Q: What does optB88-vdW give for IrO2 (P42/mnm)?
A: The average DOS within approximately ±0.2 eV of the Fermi level is 0.521 states/eV per atom.

Task: estimate the GFN1-xTB (tight binding) result for NiAs-type AlAs (P63/mmc) (remark: doubtful: it relaxed to a cell whose proportions differ from the given one's by over 8%).
Answer: cell volume per atom 16.7 Å^3/atom
Experimentally, AlAs (F-43m) has a volume of 22.67 Å³/atom (diffraction).

Q: What does DFT-PBEsol give for GaZnHf2 (P4/mmm)?
A: The cell volume per atom is 17.5 Å^3/atom.

Q: What does HSE06+D3 give for NO2 (P-1) (at 2 GPa) (remark: doubtful: two programs disagree under rVV10)?
A: The volume strain εV is -12.75 %.

Task: estimate the HSEsol result for GaIn4As3Bi2 (R3m).
Answer: calculated energy band gap 0.00 eV

Q: What does PET-OMAD-S+D3(BJ) (machine-learned potential) give for LaSeO (I4/mmm)?
A: The cell volume per atom is 20.9 Å^3/atom.

Q: What does PET-MAD-S 1.6 (machine-learned potential) give for ferroelectric LiTaO3 (R3c)?
A: The cell volume per atom is 10.5 Å^3/atom.
As measured, it has a volume of 10.56 Å³/atom (diffraction).

Q: What does PET-OMat-S+D3(BJ) (machine-learned potential) give for ZnSiN2 (R-3m)?
A: The Hill shear modulus is 94.04 GPa, the Hill-averaged Young's modulus is 251.5 GPa, the C11 is 512.9 GPa, the C12 is 144.4 GPa, the C13 is 132.8 GPa and the C33 is 476.3 GPa.

Q: What does DFT (LDA) give for YTiInGa (F-43m) (remark: not the ground state)?
A: The average DOS within approximately ±0.2 eV of the Fermi level is 1.290 states/eV per atom, the average vF is 2.216 10⁵ m/s, the spin polarization near EF is 39.96 % and the maximum atom-resolved spin moment is 0.471 Bohr magnetons.

Q: What does DFT-PBEsol give for BiMgK (P4/nmm)?
A: The lowest ω_opt(Γ) (< 0 if imaginary) is 54.26 cm-1, the isotropic average of the lattice thermal conductivity tensor at 300 K is 2.446 W/mK, the phonon thermal conductivity κph in the plane normal to c at 300 K is 3.221 W/mK, the κL,c(300 K) is 0.896 W/mK and the isotopically pure lattice thermal conductivity κ_pure at 300 K, averaged over x, y and z is 2.481 W/mK.
In the lab, BiMgK (P4/nmm) shows a thermal conductivity of 0.929 W/(m K) (single crystal, along c, 300 K, steady-state heater and sink) and a thermal conductivity of 3.4 W/(m K) (single crystal, in the basal plane, 300 K, steady-state heater and sink).

Task: estimate the DFT-PBEsol result for PtZr6Si2 (P-62m).
Answer: formation energy per atom -0.75 eV per atom

Task: estimate the rev-vdW-DF2 result for PtSb2 (Fm-3m).
Answer: formation energy per atom -0.14 eV per atom
In the lab, PtSb2 (Pa-3) shows a formation enthalpy of -159.6 kJ/mol, or -0.5514 eV/atom (powder, high-temperature direct synthesis calorimetry).

Q: What does DFT-r2SCAN give for HfNi4Cu (F-43m)?
A: The formation energy per atom is -0.35 eV per atom.

Q: What does PET-MAD-S 1.6 (machine-learned potential) give for Ga2Cu4Zr3 (P-62m)?
A: The cell volume per atom is 15.9 Å^3/atom.

Q: What does r2SCAN-L give for Cu2Mo (Fd-3m)?
A: The cell volume per atom is 12.8 Å^3/atom.

Task: estimate the SevenNet-0 (machine-learned potential) result for AlKSe2O8 (C2/m).
Answer: Hill shear modulus 21.41 GPa, Hill-averaged Young's modulus 52.89 GPa, polycrystalline Poisson's ratio ν (Hill average) 0.235, longitudinal acoustic velocity (polycrystalline average) 4.391 km/s, vt (polycrystal) 2.583 km/s and Debye temperature (elastic) 344.2 K

Task: estimate the vdW-DF3-opt2 result for CrF6 (R-3) (at 2 GPa) (remark: without LO-TO splitting).
Answer: top zone-centre optical mode 703 cm-1

Q: What does GFN1-xTB (tight binding) give for PbSiGe6 (I-4)?
A: The lowest ω_opt(Γ) (< 0 if imaginary) is 49.30 cm-1.

Task: estimate the DFT-r2SCAN result for AlAgAu2 (P4/mmm) (on the lattice of Au2AgZn).
Answer: average distance from each atom to its closest neighbor 2.740 Å and Al-site bond length averaged over the 12 nearest neighbours 2.792 Å

Task: estimate the PBEsol+D3(BJ) result for ordered Cd0.75Hg0.25Te (R3m) (+1.5% uniaxial strain along [1-100]).
Answer: cell volume per atom 33.5 Å^3/atom

Task: estimate the OFR2 result for Nb2TaTiN4 (P4mm) (on the lattice of HfTaNb2N4).
Answer: average DOS within approximately ±0.2 eV of the Fermi level 0.468 states/eV per atom

Task: estimate the DFT-r2SCAN result for AuMo2 (Fmmm).
Answer: lattice parameter a 3.279 Å, b lattice parameter 4.348 Å, c lattice constant 13.61 Å, mass density 13.31 g/cm³, average distance from each atom to its closest neighbor 2.702 Å and mean interatomic distance between molybdenum and its 12 nearest neighbouring atoms 2.871 Å

Q: What does DFT-r2SCAN give for Ag2LaGeSi (I4mm) (+1.2% biaxial strain in the (001) plane)?
A: The average DOS within approximately ±0.2 eV of the Fermi level is 0.260 states/eV per atom, the energy difference ΔE with respect to the unstrained lattice is 2.834 meV per atom and the average of the two in-plane principal stresses (tension taken as positive) is 1.701 GPa.

Q: What does r2SCAN50 give for RhScLiSb (F-43m)?
A: The calculated energy band gap is 2.86 eV.

Q: What does DFT-HSE06 give for Ba2ScTaO6 (P4/mmm)?
A: The lattice parameter a is 5.837 Å, the c lattice constant is 4.094 Å, the mass density is 7.103 g/cm³ and the average distance from each atom to its closest neighbor is 2.180 Å.

Q: What does TPSSh give for ordered CdCl1.5Br0.5 (Pmm2)?
A: The calculated smallest direct gap is 3.643 eV.

Q: What does rVV10 give for CdI2-type NiO2 (+1.6% uniaxial strain along [1-100]) (remark: doubtful: it relaxed to a cell whose proportions differ from the given one's by over 8%)?
A: The energy difference ΔE with respect to the unstrained lattice is 2.207 meV per atom and the uniaxial tensile stress (negative in compression) is 4.640 GPa.

Q: What does MACE-MPA-0 (machine-learned potential) give for Al2Cu5Au (I4/mmm)?
A: The formation energy per atom is -0.18 eV per atom.

Q: What does SevenNet-0 (machine-learned potential) give for PbCd2ZnSe4 (Pm) (-1.2% biaxial strain in the (001) plane)?
A: The cell volume per atom is 29.9 Å^3/atom.

Task: estimate the optB88-vdW result for BiIn4Sb3 (P-43m) (+1.6% uniaxial strain along [001]).
Answer: lowest ω_opt(Γ) (< 0 if imaginary) 22.05 cm-1

Q: What does DFT-PBEsol give for Ta4CN3 (Pmm2)?
A: The cell volume per atom is 10.8 Å^3/atom.

Q: What does AM05 give for GaAuZr2 (Pmmm)?
A: The cell volume per atom is 18.5 Å^3/atom.